{"formula": "Mg5In", "sg": "R32", "xc": "r²SCAN+SOC", "mean density of states in a window of roughly ±0.2 eV centred on EF [states/eV per atom]": 0.405}
{"formula": "YRh2NiB", "sg": "P2/m", "case": "O on the B site (OB), on 1 of 6 sublattice sites", "xc": "DFT (PBEsol)", "substitution energy E_sub [eV]": 1.69}
{"formula": "InGa5BAs7", "sg": "R3m", "xc": "hybrid DFT (HSE06)", "ΔHf [eV/atom]": -0.27}
{"formula": "MgLa2Ga2", "sg": "P4/mbm", "xc": "DFT (r2SCAN)", "mean density of states in a window of roughly ±0.4 eV centred on EF [states/eV per atom]": 1.001}
{"formula": "Sr2Rh4PdSb3", "sg": "P-4m2", "case": "neutral Sb vacancy (VSb) (4-fold site), 30-atom supercell, elemental reference states", "xc": "optB88-vdW", "remark": "doubtful: it includes the strain energy of another functional's geometry", "ΔEf [eV]": 1.97}
{"formula": "tau-MnAl", "sg": "P4/mmm", "xc": "DFT (PBEsol)", "mean density of states in a window of roughly ±0.4 eV centred on EF [states/eV per atom]": 0.595, "spin polarisation near the Fermi level [%]": -40.20, "largest local magnetic moment (spin contribution) [μB]": 2.286, "lab value": "MnAl (τ, P4/mmm): ordered moment 1.94 μB (for Mn)"}
{"formula": "MgBi2O6", "sg": "P4_2/mnm", "case": "Ti on the Bi site (TiBi), on 1 of 8 sublattice sites", "xc": "hybrid DFT (HSE06)", "calculated widest DOS gap near the Fermi level EF [eV]": 1.339, "calculated ε(lowest unoccupied) − ε(highest occupied) [eV]": 0.000, "lab value": "undoped MgBi2O6 (P42/mnm): band gap 1.8 eV (powder, optical band gap)"}
{"formula": "Pd2CoNiSn8", "sg": "I4/mmm", "xc": "PET-OMat-S (machine-learned potential)", "G_Hill [GPa]": 16.07, "isotropic Young's modulus in the Voigt–Reuss–Hill (VRH) scheme [GPa]": 44.97, "max. Γ phonon freq. (computed cell) [cm^-1]": 163.9, "PdNiSn4–PdCoSn4 mixing energy (P4/mmm endmembers as reference) [meV per atom]": -2.825, "isotropic Poisson ratio (VRH)": 0.399, "speed of sound (longitudinal, polycrystalline) [km s⁻¹]": 3.445}
{"formula": "InGa5N5As", "sg": "Cm", "case": "Si on the Ga site (SiGa) (site 2 of 5), on 1 of 15 sublattice sites", "xc": "DFT (r2SCAN)", "mean density of states in a window of roughly ±0.4 eV centred on EF [states/eV per atom]": 0.066}
{"formula": "Zn2Ge2SbP3", "sg": "C2", "xc": "hybrid DFT (HSE06)", "hole conductivity effective mass (directional harmonic mean) [m₀]": 0.219, "ZnGeP2–ZnGeSb2 mixing energy (I-42d endmembers as reference) [meV per atom]": 40.87}
{"formula": "Hg5SeTe4", "sg": "Cm", "xc": "SevenNet-0+D3(BJ) (machine-learned potential)", "ΔHf [eV/atom]": -0.12}
{"formula": "FeCoPt", "sg": "P-6m2", "case": "(11-20) slab, 10.2 Å thick layer", "xc": "EAM (force field)", "surface energy γ [J m⁻²]": 2.26}
{"formula": "Hf2PtGa2", "sg": "C2/m", "case": "Zr on the Hf site (ZrHf) (10-fold site), on 1 of 12 sublattice sites", "xc": "SOGGA11", "mean density of states in a window of roughly ±0.4 eV centred on EF [states/eV per atom]": 0.599}
{"formula": "Hf3Ti2C2N3", "sg": "R-3m", "case": "neutral N vacancy (VN) (next to 6 Hf), 40-atom supercell, elemental reference states", "xc": "DFT (PBEsol)", "ΔEf [eV]": 3.33}
{"formula": "La2Au", "sg": "Pnma", "case": "Cu on the Au site (CuAu), on 1 of 8 sublattice sites", "xc": "r²SCAN+rVV10", "mean density of states in a window of roughly ±0.4 eV centred on EF [states/eV per atom]": 0.886}
{"formula": "SrPtZn", "sg": "Pnma", "case": "(010) slab, 8.9 Å thick layer", "xc": "OFR2", "E_vac − EF [eV]": 3.08}